{"compound": "sphalerite-type CdTe", "system": "tin substitutional on tellurium, 1 in 16", "method": "hybrid DFT (HSE06)", "theoretical widest gap near the Fermi level [eV]": 0.397, "net spin moment of the cell [μB]": 2, "largest spin moment on one atom [μB]": 0.465, "lab value": "undoped CdTe (F-43m): band gap = 1.44 eV"}
{"compound": "BaGaTaO5", "space_group": "C2/c", "system": "phosphorus substitutional on oxygen (site 1 of 3), 1 in 20", "method": "hybrid DFT (HSE06)", "theoretical widest gap near the Fermi level [eV]": 2.131, "theoretical gap between filled and empty levels [eV]": 2.131, "net spin moment of the cell [μB]": 1, "largest spin moment on one atom [μB]": 0.528}
{"compound": "Ba3SrNb2O9", "space_group": "P-3m1", "system": "silicon substitutional on oxygen (6-fold site), 1 in 18", "method": "PBE0", "remark": "doubtful", "theoretical widest gap near the Fermi level [eV]": 1.112, "net spin moment of the cell [μB]": 0.500, "largest spin moment on one atom [μB]": 0.121}
{"compound": "MgCd2Zn3S6", "space_group": "Cm", "system": "neutral zinc-on-cadmium antisite defect (site 1 of 2), 36-atom cell", "method": "DD-r2SCANH", "theoretical widest gap near the Fermi level [eV]": 3.617, "theoretical gap between filled and empty levels [eV]": 3.617}